{"compound": "monoclinic ordered GeS0.25Se0.25Te0.5", "space_group": "Pm", "system": "P = 3 GPa", "method": "LDA+SOC", "calculated energy band gap [eV]": 0.00}
{"compound": "orthorhombic Ge2SiC", "space_group": "Pmm2", "system": "P = 2.5 GPa", "method": "PBE", "DOS near EF (about ±0.4 eV) [states/eV per atom]": 0.130}
{"compound": "tetragonal MnCoPt3Pd3", "space_group": "P-4m2", "method": "PBE", "spin polarisation of the electronic states near the Fermi level [%]": -24.72, "highest spin magnetic moment among all atomic sites [μ_B]": 3.855}
{"compound": "Ge3Si3N8", "space_group": "C2", "system": "on the lattice of Hf3Si3N8", "method": "HSE06@PBE", "calculated min. direct gap [eV]": 3.049}
{"compound": "trigonal ordered Mg0.5Zn0.5O", "space_group": "P3m1", "measured": "Mg0.5Zn0.5O (alloy): band gap = 4.5 eV (film)", "method": "GW (G₀W₀@PBE)", "calculated energy band gap [eV]": 3.24}
{"compound": "ZrPt2NiGe4", "space_group": "Pm", "method": "RPBE", "DOS near EF (about ±0.2 eV) [states/eV per atom]": 0.500}
{"compound": "rhombohedral ScGa3O6", "space_group": "R3", "method": "MACE-MPA-0 (machine-learned potential)", "mean atomic volume [Å3/atom]": 10.8}
{"compound": "hexagonal ordered WSe0.5Te1.5", "space_group": "P-6m2", "system": "ordered P3m1 structure with 15% unlike-atom pairs", "method": "r2SCAN+rVV10", "electron band mass [m₀]": 0.43}
{"compound": "thortveitite-type indium pyrosilicate", "system": "(100) plane strained biaxially by +2.25%", "method": "PBE+D3(BJ)", "remark": "doubtful", "mh* (harmonic average over directions) [m₀]": 2.046}
{"compound": "Ta3Cr3C4", "space_group": "P3m1", "method": "MACE-MPA-0 (machine-learned potential)", "remark": "without LO-TO splitting", "highest optical phonon frequency at Γ [cm⁻¹]": 668}
{"compound": "orthorhombic indium orthoniobate (InNbO4)", "space_group": "Cmmm", "system": "+2% biaxial strain in (001), no Poisson relaxation", "method": "PBEsol", "average nearest-neighbour interatomic distance [Å]": 2.023, "shortest bond length from Nb to its first coordination sphere [Å]": 1.984, "d_max from Nb to its first coordination shell [Å]": 2.019}
{"compound": "rhombohedral Mg2LaPt9", "space_group": "R-3m", "method": "PET-OMat-S (machine-learned potential)", "mean atomic volume [Å3/atom]": 18.2}
{"compound": "orthorhombic PtNiGeSi", "space_group": "Pmc21", "system": "+1% biaxial strain in (001), no Poisson relaxation", "method": "PBEsol", "average nearest-neighbour interatomic distance [Å]": 2.354, "shortest bond length from Si to its first coordination sphere [Å]": 2.344, "d_max from Si to its first coordination shell [Å]": 2.483}
{"compound": "rhombohedral GaAl6N7", "space_group": "R3m", "method": "r2SCAN", "mh* (harmonic average over directions) [m₀]": 0.731}
{"compound": "monoclinic PtCo2NiSi4", "space_group": "Pm", "method": "PET-OMat-S (machine-learned potential)", "formation energy per atom [eV per atom]": -0.56}
{"compound": "GeSSe", "system": "2D form, lattice parameters set to SnSSe values", "method": "PBEsol", "electron band mass [m₀]": 0.32}
{"compound": "orthorhombic antimony sulfide bromide (SbSBr)", "space_group": "Pnma", "system": "(100) plane strained biaxially by -1.2%", "measured": "unstrained SbSBr (Pnma): volume = 26.01 Å³/atom (diffraction)", "method": "PET-MAD-S 1.6+D3(BJ) (machine-learned potential)", "mean atomic volume [Å3/atom]": 26.5}
{"compound": "rhombohedral Mo3Cr3Si2", "space_group": "R32", "method": "PBE", "DOS near EF (about ±0.2 eV) [states/eV per atom]": 0.639}
{"compound": "monoclinic ScTaCl8", "space_group": "P2", "system": "(001) plane strained biaxially by +1%", "method": "r2SCAN+rVV10", "remark": "doubtful: it includes the strain energy of another functional's geometry", "strain energy [meV per atom]": 1.337}
{"compound": "MoReS4", "space_group": "P-6m2", "method": "MACE-MPA-0 (machine-learned potential)", "remark": "doubtful: it includes the strain energy of another functional's geometry", "formation energy per atom [eV per atom]": -0.57}
{"compound": "Rb2PtC2", "space_group": "P-3m1", "system": "on the lattice of K2PtC2", "method": "PBE", "remark": "doubtful", "static relative permittivity": 11.4}
{"compound": "tetragonal ScTa", "space_group": "P4/mmm", "method": "MACE-MPA-0 (machine-learned potential)", "mean atomic volume [Å3/atom]": 20.2}
{"compound": "tetragonal CuBS2", "space_group": "I-42d", "system": "(001) plane strained biaxially by -1.2%", "method": "LDA", "electron band mass [m₀]": 0.45}
{"compound": "hexagonal Nb3S4", "space_group": "P63/m", "measured": "a = 9.581, c = 3.375 Å (hexagonal)", "method": "r2SCAN", "density [g/cm³]": 4.946, "average nearest-neighbour interatomic distance [Å]": 2.479, "lattice parameter along the a axis [Å]": 9.663, "unit-cell edge length c [Å]": 3.380, "mean distance between the S site and its first-shell neighbors [Å]": 2.543}
{"compound": "tetragonal Pd3Ni3Mn2N2", "space_group": "P4mm", "system": "+1.6% [001] uniaxial strain", "method": "PBE", "mean atomic volume [Å3/atom]": 12.6}
{"compound": "forsterite (dimagnesium silicate)", "space_group": "Pnma", "system": "P = 7.5 GPa", "measured": "Mg2SiO4 (forsterite, Pnma) at ambient pressure: band gap = 8.7 eV (300 K, normal-incidence specular reflectance)", "method": "LDA", "calculated min. direct gap [eV]": 5.145}
{"compound": "Sb2Sr2CdFe2O8", "space_group": "I4/mmm", "method": "optB86b-vdW+U", "highest spin magnetic moment among all atomic sites [μ_B]": 3.459}
{"compound": "trigonal ordered Cd0.5Hg0.5S", "space_group": "P3m1", "method": "PBE0@PBE", "calculated energy band gap [eV]": 1.86}
{"compound": "tetragonal MnRuGa3", "space_group": "P-4c2", "method": "PBE", "total magnetic moment per atom [μB per atom]": 0.70}
{"compound": "wurtzite AlP", "space_group": "P63mc", "system": "on the lattice of GaP", "method": "GLLB-SC", "mh* (harmonic average over directions) [m₀]": 0.502}
{"compound": "monoclinic GeCSe4", "space_group": "Cc", "method": "PW91", "formation energy per atom [eV per atom]": 0.29}
{"compound": "orthorhombic TiCoCu2", "space_group": "Pmmm", "method": "MACE-MPA-0 (machine-learned potential)", "compression modulus [GPa]": 133}